DFT results

Calculations on CuAu-type In₀.₅Ga₀.₅As (+3% uniaxial deformation along [001], cell otherwise fixed) with DFT (r2SCAN) (remark: doubtful: the gap is so narrow that the bands may be crossed or inverted) yield a calculated band gap of 0.0 eV. Measurements on unstrained In0.5Ga0.5As (alloy, F-43m) find a band gap of 0.75 eV.
Calculations on Ga₂AlN₃ [No. 119] (pressurized to 5 GPa) with GW (G₀W₀@r2SCAN) yield a calculated band gap of 4.2 eV. In the lab, Ga2AlN3 (alloy, P63mc) shows a band gap of 4.09 eV (film, photoluminescence peak).